Calculated properties

* B1 rubidium bromide: r2SCAN+rVV10 volume 40.1 Å^3/atom [observed: volume 40.65 Å³/atom (diffraction)]
* jamesonite (FePb₄S₁₄Sb₆): rev-vdW-DF2 volume 23.4 Å^3/atom [observed: volume 24.27 Å³/atom (296 K, diffraction)]
* BaB₆ (barium hexaboride) [Pm-3m, #221]: B3LYP volume 11.2 Å^3/atom [observed: volume 11.11 Å³/atom (diffraction)]
* CdS₄Tm₂ [Fd-3m, #227]: r2SCAN volume 24.5 Å^3/atom
* Na₂MoO₄ (sodium molybdate) [Fd-3m, #227]: PBE0 volume 13.5 Å^3/atom [observed: volume 13.50 Å³/atom (298 K, diffraction)]
* FeB-type hafnium monosilicide [Pnma, #62]: rev-vdW-DF2 volume 17.0 Å^3/atom [observed: volume 16.97 Å³/atom (diffraction)]
* K₂Te (potassium telluride) [Fm-3m, #225]: vdW-DF2 volume 47.3 Å^3/atom [observed: volume 45.15 Å³/atom (diffraction)]
* 3C-silver: PBE volume 17.9 Å^3/atom [observed: volume 16.87 Å³/atom (diffraction)]
* MnP-type palladium monogermanide: revTPSS volume 15.8 Å^3/atom [observed: volume 15.75 Å³/atom (diffraction)]
* EuSe₂ (europium diselenide) [I4/mcm, #140]: rVV10 volume 26.4 Å^3/atom
* B₂O₁₀Pb₄S [P2₁/c, #14]: MS2 volume 14.6 Å^3/atom [observed: volume 14.55 Å³/atom (294 K, diffraction)]
* AuTeI [P21/c]: r2SCAN-L volume 35.3 Å^3/atom [observed: volume 32.36 Å³/atom (diffraction)]